Calculated properties

Compound, Space group, System, Functional, Result, observed
PuGe3, "Pm-3m, no. 221", -, r2SCAN, bulk modulus K 81 GPa, -
(11-20) Sc3Mg3Pt2 surface, "P-62m, no. 189", -, r2SCAN, γ_surf 1.28 J/m², -
MgBeSn2As4, "I-4, no. 82", -, HSE06, calculated direct band gap 1.27 eV; calculated band gap with SOC 1.15 eV, -
LiRhAl2, "Fm-3m, no. 225", -, r2SCAN, formation energy -0.74 eV per atom, -
Ga2MoO6, P42/mnm, -, r2SCANh, average volume per atom 10.2 Å³/atom, -
RuSbS, P21/c, -, an optimally tuned hybrid with spin-orbit coupling, calculated band gap 1.20 eV, -
Er4Zr3O12, P-1, -, r2SCAN, density ρ 7.67 g/cm3; energy above the lowest-energy combination of other phases -33 meV per atom, -
ZnGaSnSb3, Imm2, -, r2SCAN, magnetic moment per atom 0.00 μB/atom, -
AcOCl, "P4/nmm, no. 129", -, r2SCAN+rVV10, average volume per atom 21.2 Å³/atom, volume 21.31 Å³/atom (diffraction)
Sb8Se9S3, P-1, (012) surface, r2SCAN+rVV10, γ_surf 0.28 J/m², -
CrN2, P63/mmc, -, r2SCAN, formation energy -0.34 eV per atom, -
Ba3Lu2O6, I4/mmm, (001) surface, "HSE06, as a correction to r2SCAN", ionisation energy calculated with HSE06 5.17 eV; depth of the HSE06 conduction band minimum below the vacuum level 1.30 eV, -